KAl9O14 (P21/c): theory against experiment

Volume
- calculated, r2SCAN meta-GGA: 10.81 Å³/atom
- expt.: 10.78 Å³/atom (298 K, diffraction)